First-principles data

| Compound | Symmetry | Functional | Remark | Result | experimental value |
|---|---|---|---|---|---|
| monoclinic MnZrO4 | P2/c | r2SCAN+U and HSE06 | - | high-frequency dielectric constant ε∞ 6.07; ionic contribution to the dielectric constant 15.9; refractive index n 2.46; birefringence 0.228; reflectivity below the band gap 0.178; electronic polarizability 9.28 Å³ per formula unit | - |
| triclinic Sr5Mo2N7 | P-1 | HSE06 hybrid DFT | - | high-frequency dielectric constant ε∞ 5.04; refractive index n 2.25; birefringence 0.132; reflectivity below the band gap 0.147; electronic polarizability 34.2 Å³ per formula unit | - |
| La4Te3S4 | C2/m | r2SCAN and r2SCAN+rVV10 | - | high-frequency dielectric constant ε∞ 6.75; refractive index n 2.60; birefringence 0.273; reflectivity below the band gap 0.197; electronic polarizability 55.3 Å³ per formula unit; ωLO,max 301 cm^-1 | - |
| LaInF6 | Fm-3m | HSE06 hybrid DFT | - | high-frequency dielectric constant ε∞ 1.90; refractive index n 1.38; birefringence 0.000; reflectivity below the band gap 0.025; electronic polarizability 9.40 Å³ per formula unit | - |
| Ga5P3Se2S | Pmm2 | HSE06 hybrid DFT | - | high-frequency dielectric constant ε∞ 7.46; refractive index n 2.73; birefringence 0.041; reflectivity below the band gap 0.215; electronic polarizability 39.4 Å³ per formula unit | - |
| monoclinic MnO(SeO4) | C2/c | r2SCAN+U and HSE06 | - | high-frequency dielectric constant ε∞ 5.43; ionic contribution to the dielectric constant 10.9; refractive index n 2.33; birefringence 0.659; reflectivity below the band gap 0.160; electronic polarizability 12.0 Å³ per formula unit | - |
| YAuSnSeS2 | Cmcm | r2SCAN and r2SCAN+rVV10 | has imaginary modes | high-frequency dielectric constant ε∞ 10.5; refractive index n 3.24; birefringence 0.048; reflectivity below the band gap 0.279; electronic polarizability 27.0 Å³ per formula unit; ωLO,max 340 cm^-1 | - |
| YBi2NiO6 | R3 | HSE06 hybrid DFT | - | high-frequency dielectric constant ε∞ 6.46; refractive index n 2.54; birefringence 0.101; reflectivity below the band gap 0.189; electronic polarizability 21.5 Å³ per formula unit | - |
| cubic BaLaCrTiO6 | F-43m | HSE06 hybrid DFT | - | high-frequency dielectric constant ε∞ 5.24; refractive index n 2.29; birefringence 0.000; reflectivity below the band gap 0.153; electronic polarizability 17.1 Å³ per formula unit | - |
| hexagonal ZnO (zinc oxide) | P63mc | HSE06 hybrid DFT | - | high-frequency dielectric constant ε∞ 3.76; refractive index n 1.94; birefringence 0.008; reflectivity below the band gap 0.102; electronic polarizability 2.70 Å³ per formula unit | ZnO (hexagonal, P63mc): size of the birefringence 0.016 (at 589 nm); ZnO (wurtzite, P63mc): electronic permittivity 3.73 (300 K, square of refractive index), refractive index 2.029 (300 K, one of two principal indices) |
| moissanite-6H (silicon carbide) | - | r2SCAN meta-GGA | - | high-frequency dielectric constant ε∞ 6.61; ionic contribution to the dielectric constant 3.32; refractive index n 2.57; birefringence 0.039; reflectivity below the band gap 0.193; electronic polarizability 3.21 Å³ per formula unit | electronic permittivity 6.52 (6H), refractive index 2.67 (α, 6H), size of the birefringence 0.043 (6-layer polytype, at 589 nm, Thibault's sodium-light value) |
| Ca3V2O8 | R-3m | HSE06 hybrid DFT | - | high-frequency dielectric constant ε∞ 3.55; refractive index n 1.88; birefringence 0.018; reflectivity below the band gap 0.094; electronic polarizability 18.2 Å³ per formula unit | Ca3V2O8 (R3c): refractive index 1.89 (single crystal) |
| Bi2Pd(SeO3)4 | P21/c | r2SCAN meta-GGA | - | high-frequency dielectric constant ε∞ 4.24; ionic contribution to the dielectric constant 13.1; refractive index n 2.06; birefringence 0.139; reflectivity below the band gap 0.120; electronic polarizability 37.2 Å³ per formula unit | - |
| monoclinic MgCdS2 | Cm | r2SCAN meta-GGA | - | high-frequency dielectric constant ε∞ 4.51; ionic contribution to the dielectric constant 2.99; refractive index n 2.12; birefringence 0.009; reflectivity below the band gap 0.129; electronic polarizability 12.3 Å³ per formula unit | - |
| cubic NbRhGe | F-43m | r2SCAN meta-GGA | - | high-frequency dielectric constant ε∞ 20.4; ionic contribution to the dielectric constant 8.78; refractive index n 4.52; birefringence 0.000; reflectivity below the band gap 0.407; electronic polarizability 10.8 Å³ per formula unit | - |
| Pm2O3 | C2/m | HSE06 hybrid DFT | - | high-frequency dielectric constant ε∞ 4.03; refractive index n 2.01; birefringence 0.039; reflectivity below the band gap 0.112; electronic polarizability 9.21 Å³ per formula unit | - |
| orthorhombic Be(OH)2 (beryllium hydroxide) | P212121 | HSE06 hybrid DFT | - | high-frequency dielectric constant ε∞ 2.36; refractive index n 1.53; birefringence 0.015; reflectivity below the band gap 0.045; electronic polarizability 2.70 Å³ per formula unit | refractive index 1.544 (behoite (β), mean or single listed index) |
| orthorhombic Cu3O2(AsO4) | Cmc21 | HSE06 hybrid DFT | - | high-frequency dielectric constant ε∞ 4.35; refractive index n 2.09; birefringence 0.466; reflectivity below the band gap 0.124; electronic polarizability 15.3 Å³ per formula unit | - |
| nickel orthoborate kotoite | - | r2SCAN+U and HSE06 | - | high-frequency dielectric constant ε∞ 3.61; ionic contribution to the dielectric constant 3.68; refractive index n 1.90; birefringence 0.056; reflectivity below the band gap 0.096; electronic polarizability 11.1 Å³ per formula unit | - |
| orthorhombic RbKS | Pnma | HSE06 hybrid DFT | - | high-frequency dielectric constant ε∞ 3.21; refractive index n 1.79; birefringence 0.007; reflectivity below the band gap 0.080; electronic polarizability 9.60 Å³ per formula unit | - |
| Ag3BiS3 | R3c | r2SCAN meta-GGA | - | high-frequency dielectric constant ε∞ 8.50; ionic contribution to the dielectric constant 6.84; refractive index n 2.92; birefringence 0.105; reflectivity below the band gap 0.239; electronic polarizability 27.2 Å³ per formula unit | - |
| Sr3ZnON2 | P4/mmm | r2SCAN meta-GGA | - | high-frequency dielectric constant ε∞ 4.99; ionic contribution to the dielectric constant 12.4; refractive index n 2.23; birefringence 0.286; reflectivity below the band gap 0.145; electronic polarizability 17.5 Å³ per formula unit | - |
| tetragonal Ba8HfTi7O24 | I4mm | HSE06 hybrid DFT | - | high-frequency dielectric constant ε∞ 4.91; refractive index n 2.22; birefringence 0.077; reflectivity below the band gap 0.143; electronic polarizability 71.0 Å³ per formula unit | - |
| rhombohedral WMoO6 | R3m | r2SCAN meta-GGA | has imaginary modes | high-frequency dielectric constant ε∞ 5.17; refractive index n 2.27; birefringence 0.213; reflectivity below the band gap 0.151; electronic polarizability 15.6 Å³ per formula unit; ωLO,max 1062 cm^-1 | - |
| In3(PO4)2 | I-43d | r2SCAN meta-GGA | - | high-frequency dielectric constant ε∞ 3.73; ionic contribution to the dielectric constant 19.9; refractive index n 1.93; birefringence 0.000; reflectivity below the band gap 0.101; electronic polarizability 19.8 Å³ per formula unit | - |
| rhombohedral TiTa3O6 | R-3 | r2SCAN+U | - | high-frequency dielectric constant ε∞ 9.40; ionic contribution to the dielectric constant 11.7; refractive index n 3.07; birefringence 0.309; reflectivity below the band gap 0.258; electronic polarizability 22.9 Å³ per formula unit | - |
| trigonal SrAl2Si2O8 (strontium aluminosilicate) | P-3c1 | HSE06 hybrid DFT | - | high-frequency dielectric constant ε∞ 2.42; refractive index n 1.56; birefringence 0.006; reflectivity below the band gap 0.047; electronic polarizability 13.6 Å³ per formula unit | SrAl2Si2O8 (phase not stated): refractive index 1.574 (at 589 nm, least principal value, synthetic fibres, feldspar structure uncertain) |
| rhombohedral TaV2MoO6 | R3 | HSE06 hybrid DFT | - | high-frequency dielectric constant ε∞ 6.49; refractive index n 2.55; birefringence 0.081; reflectivity below the band gap 0.190; electronic polarizability 17.4 Å³ per formula unit | - |
| Na5ReO6 | C2/m | r2SCAN meta-GGA | - | high-frequency dielectric constant ε∞ 3.38; ionic contribution to the dielectric constant 9.92; refractive index n 1.84; birefringence 0.028; reflectivity below the band gap 0.087; electronic polarizability 15.0 Å³ per formula unit | - |
| orthorhombic Ba2LaAlS5 | Cmc21 | HSE06 hybrid DFT | - | high-frequency dielectric constant ε∞ 4.73; refractive index n 2.18; birefringence 0.085; reflectivity below the band gap 0.137; electronic polarizability 32.4 Å³ per formula unit | - |
| triclinic Hf2ON2 | P1 | HSE06 hybrid DFT | - | high-frequency dielectric constant ε∞ 5.98; refractive index n 2.45; birefringence 0.036; reflectivity below the band gap 0.176; electronic polarizability 9.46 Å³ per formula unit | - |
| cubic KAg3S2 | Fd-3m | HSE06 hybrid DFT | - | high-frequency dielectric constant ε∞ 5.07; refractive index n 2.25; birefringence 0.000; reflectivity below the band gap 0.148; electronic polarizability 19.3 Å³ per formula unit | - |